Simulation summary

LDA+U gives CdTe a volume per atom of 33.1 Å³ per atom. Measurements on it find a volume of 34.01 Å³/atom (diffraction).
MACE-MPA-0 (machine-learned potential) predicts that Li₂InSn (P6₃/mmc) (P = 2 GPa) has a volume per atom of 22.3 Å³ per atom.
DFT (PBEsol) predicts that Hf4WC5 (R-3m) (-0.5% biaxial strain in the (0001) plane) has a volume per atom of 11.7 Å³ per atom.
PET-OMat-S (machine-learned potential) gives RuIrCo2 (C2/m) (+1.6% uniaxial strain along [010]) a volume per atom of 12.7 Å³ per atom.
DFT (PBEsol) predicts that PdCoSi₄ (P4/mmm) has a volume per atom of 14.0 Å³ per atom.
DFT (PBE) predicts that WTa₃O₈ (Pmmm) (+1.6% [100] uniaxial strain) has a volume per atom of 11.9 Å³ per atom.
DFT (PBEsol) predicts that Ca₂IrO₄ (Cmce) has a volume per atom of 12.4 Å³ per atom. In experiments on Ca2IrO4 (P-62m), the volume is 11.70 Å³/atom (diffraction).
DFT (PBEsol) gives L12 TiPd₃ a volume per atom of 14.5 Å³ per atom. Measurements on it find a volume of 13.94 Å³/atom (diffraction).
PET-MAD-S 1.6 (machine-learned potential) predicts that Ge7C (P3m1) (+0.8% biaxial strain in the (0001) plane) has a volume per atom of 20.3 Å³ per atom.
GFN1-xTB (tight binding) gives Ti₄CN₃ (C2/m) (-0.8% [100] uniaxial strain) a volume per atom of 9.3 Å³ per atom.
MACE-MPA-0 (machine-learned potential) predicts that HfGeSi4Sb8 (I-4) has a volume per atom of 27.7 Å³ per atom.
MACE-MPA-0 (machine-learned potential) predicts that Sr3NbRu2O9 (Cmmm) (-2% biaxial strain in the (001) plane) has a volume per atom of 12.8 Å³ per atom.
DFT (PBE) predicts that Ni₂ZnGa (Pmm2) (+1.5% [001] uniaxial strain) has a volume per atom of 12.3 Å³ per atom.
DFT (PBEsol) predicts that half-Heusler MgNiBi (P = 1 GPa) has a volume per atom of 19.4 Å³ per atom.
PET-OMAD-S (machine-learned potential) gives AlGa₃O₆ (Cm) (-1% biaxial strain parallel to (010)) a volume per atom of 10.1 Å³ per atom.
PET-OMat-S (machine-learned potential) gives Ge₃Si₃N₈ (C2) a volume per atom of 10.7 Å³ per atom.
DFT (PBE) gives PdPBr (P2₁2₁2₁) (-1% biaxial strain parallel to (100)) a volume per atom of 21.5 Å³ per atom.
PW91 predicts that Bi₂ScAlO₆ (P4/mmm) (P = 2 GPa) has a volume per atom of 12.1 Å³ per atom.
MACE-MPA-0 (machine-learned potential) predicts that CoPtCu (P3m1) (remark: not the ground state) has a volume per atom of 13.2 Å³ per atom.
GFN1-xTB (tight binding) predicts that Ti₄C₃N (R3̄m) (+0.75% biaxial strain parallel to (0001)) has a volume per atom of 9.8 Å³ per atom.
PET-MAD-S 1.6 (machine-learned potential) gives PbZnSe₂ (P3m1) a volume per atom of 30.0 Å³ per atom.
PET-OMat-S (machine-learned potential) predicts that InAlP₂ (R3m) has a volume per atom of 23.5 Å³ per atom.
GFN1-xTB (tight binding) predicts that HfV₅CN₅ (P3m1) (remark: doubtful: it relaxed to a cell whose proportions differ from the given one's by over 8%) has a volume per atom of 8.9 Å³ per atom.
DFT (PBE) predicts that InP (-1% [110] uniaxial strain) has a volume per atom of 26.7 Å³ per atom. Experimentally, unstrained InP (F-43m) has a volume of 25.41 Å³/atom (diffraction).